Computed values

Task: estimate the DFT (PBEsol) result for hcp magnesium (+0.5% (0001) biaxial strain).
Answer: cell volume per atom 23 Å3/atom
In the lab, unstrained Mg (P63/mmc) shows a volume of 23.24 Å³/atom (diffraction).

Q: What does revTPSS give for Tl2InGaSe4 [I-42m]?
A: The mixing energy relative to TlInSe2 and TlGaSe2 in the I4/mcm structure is 1.634 meV/atom.

Task: estimate the PET-OMAD-S (machine-learned potential) result for LiPdAl2 [Fm-3m].
Answer: B0 103 GPa

Task: estimate the PBE+D4 result for B2AsSb [P-4m2] (+1.2% (001) biaxial strain).
Answer: ΔE vs. the undeformed cell 3.395 meV/atom and average in-plane stress (σxx + σyy)/2 (tensile > 0) 2.879 GPa